First-principles data

hybrid DFT (HSE06) gives a (100) slab of Ca4GeSe5 [I4] (GeSe-terminated, with CaSe beneath, from the bulk band edges) a valence band maximum below the vacuum level of 5.4 eV.
r²SCAN+rVV10 gives a (11-1) slab of ordered Cd0.5Zn0.5Te0.75Se0.25 [C2] (ZnTe-terminated, with CdTe beneath, from the bulk band edges) a valence band maximum below the vacuum level of 5.5 eV.
r²SCAN+rVV10 predicts that a (100) slab of ordered CdGeAs1.5P0.5 [C2] (terminated by half a plane of As, with CdGe beneath, from the bulk band edges) has a valence band maximum below the vacuum level of 5.1 eV.
DFT (r2SCAN) gives the (100) surface of SrCaTi2O6 [Pmc21] (ending in CaO over O, from the bulk band edges) a valence band maximum below the vacuum level of 4.4 eV.
hybrid DFT (HSE06) gives a (100) slab of BiScO3 [C2/m] (O-terminated, with Bi beneath, from the bulk band edges) a valence band maximum below the vacuum level of 5.5 eV.
r²SCAN+U gives a (101) slab of Na4CoO4 [P-1] (Na-terminated, with NaO beneath, from the bulk band edges) a valence band maximum below the vacuum level of 4.1 eV.
hybrid DFT (HSE06) gives a (010) slab of AgCrP2S6 [P2/c] (Ag-terminated, with 2 S beneath, from the bulk band edges) a valence band maximum below the vacuum level of 6.2 eV.
hybrid DFT (HSE06) gives a (001) slab of ordered Cu2Hg0.6Zn0.4SnS4 [C2] (terminated by half a plane of Hg, with S, Cu, S, Sn, S, Cu, S, Hg, S, Cu, S, Sn and S beneath, from the bulk band edges) a valence band maximum below the vacuum level of 5.5 eV.
r²SCAN+rVV10 gives a (111) slab of ordered Ba0.25Sr0.75S [P4/mmm] (BaS-terminated, with SrS beneath, from the bulk band edges) a valence band maximum below the vacuum level of 4.7 eV.
Experiment gives SrTiO3 (cubic perovskite, Pm-3m) an ionisation energy of 7.5 eV ((001) face, photoelectron spectroscopy). hybrid DFT (HSE06) predicts that a (11-1) slab of SrTiO3 [P21/m] (O-terminated, with 2 O beneath, from the bulk band edges) has a valence band maximum below the vacuum level of 7.2 eV.
hybrid DFT (HSE06) gives the (110) surface of Rb2WBr6 [C2/m] (ending in RbBr3 over W, from the bulk band edges) a valence band maximum below the vacuum level of 5.7 eV.
r²SCAN+rVV10 predicts that the (001) surface of CuSeO4·5H2O [P-1] (ending in half a plane of Cu over O, from the bulk band edges) has a valence band maximum below the vacuum level of 6.5 eV.
DFT (r2SCAN) gives a (311) slab of half-Heusler YAuSn (terminated by half a plane of Au, with Y beneath, from the bulk band edges) a valence band maximum below the vacuum level of 3.0 eV.
r²SCAN+U gives a (010) slab of Rb2LiVCl6 [C2/m] (terminated by 2 Cl, with Rb2LiVCl2 beneath, from the bulk band edges) a valence band maximum below the vacuum level of 6.7 eV.
DFT (r2SCAN) predicts that a (101) slab of ordered Mg0.5Zn0.5O [I-42d] (terminated by half a plane of O, with Mg, O and Zn beneath, from the bulk band edges) has a valence band maximum below the vacuum level of 6.2 eV.
DFT (r2SCAN) predicts that a (101) slab of CuMgZnF6 [P42nm] (F-terminated, with Zn, F and F beneath, from the bulk band edges) has a valence band maximum below the vacuum level of 6.8 eV.
DFT (r2SCAN) gives a (100) slab of Sr2Sn [Pnma] (Sr-terminated, with Sr beneath, from the bulk band edges) a valence band maximum below the vacuum level of 2.3 eV.
DFT (r2SCAN) predicts that a (001) slab of BaTeO3 [P21/m] (O-terminated, with Te beneath, from the bulk band edges) has a valence band maximum below the vacuum level of 5.3 eV.
DFT (r2SCAN) gives a (01-11) slab of Ba3SrNb2O9 [P-3m1] (BaO-terminated, with Ba beneath, from the bulk band edges) a valence band maximum below the vacuum level of 3.8 eV.
hybrid DFT (HSE06) predicts that a (110) slab of Cs3AlGe2O7 [C2/c] (terminated by half a plane of Cs4O2, with Ge beneath, from the bulk band edges) has a valence band maximum below the vacuum level of 4.9 eV.
hybrid DFT (HSE06) predicts that a (110) slab of Sr4BiAsO [I4mm] (terminated by half a plane of Sr, with Sr2BiAsO beneath, from the bulk band edges) has a valence band maximum below the vacuum level of 2.5 eV.
DFT (r2SCAN) gives the (110) surface of Sr2CuGe2O7 [P-421m] (ending in Sr over 2 O, from the bulk band edges) a valence band maximum below the vacuum level of 4.6 eV.
hybrid DFT (HSE06) gives a (010) slab of Sc2Te3 [C2/m] (ScTe2-terminated, with Sc2Te2 beneath, from the bulk band edges) a valence band maximum below the vacuum level of 5.0 eV.
hybrid DFT (HSE06) gives a (101) slab of AgCuIn2S4 [I-4] (Cu-terminated, with S beneath, from the bulk band edges) a valence band maximum below the vacuum level of 6.1 eV.
DFT (r2SCAN) predicts that a (010) slab of MgZn2O3 [Cc] (MgZnO2-terminated, with Zn2O2 beneath, from the bulk band edges) has a valence band maximum below the vacuum level of 5.8 eV.
hybrid DFT (HSE06) predicts that a (001) slab of Rb2PuO2Cl4 [C2/m] (Rb-terminated, with O beneath, from the bulk band edges) has a valence band maximum below the vacuum level of 7.2 eV.
hybrid DFT (HSE06) predicts that the (221) surface of CuWO4 [P-1] (ending in half a plane of O over half a plane of O and CuO, from the bulk band edges) has a valence band maximum below the vacuum level of 8.7 eV.
DFT (r2SCAN) gives the (20-1) surface of K2Y4Cu4Se9 [C2/m] (ending in K over half a plane of Se, Se, Cu and YCu, from the bulk band edges) a valence band maximum below the vacuum level of 3.1 eV.
r²SCAN+rVV10 predicts that the (201) surface of stibnite Sb2S3 [Pnma] (ending in 2 Sb over 2 S, 2 S, S (out of SbS), Sb (out of SbS), Sb, half a plane of S and 2 S, from the bulk band edges) has a valence band maximum below the vacuum level of 5.8 eV.
DFT (r2SCAN) gives a (001) slab of double perovskite Sr2NdSbO6 (terminated by 2 O, with NdSb beneath, from the bulk band edges) (remark: 4f levels left out) a valence band maximum below the vacuum level of 5.7 eV.
hybrid DFT (HSE06) predicts that a (101) slab of ZnBe2Te3 [Cc] (Te-terminated, with ZnBe2Te beneath, from the bulk band edges) has a valence band maximum below the vacuum level of 5.6 eV.
DFT (r2SCAN) gives a (110) slab of TiGeO4 [Cmmm] (O-terminated, with Ti beneath, from the bulk band edges) a valence band maximum below the vacuum level of 8.0 eV.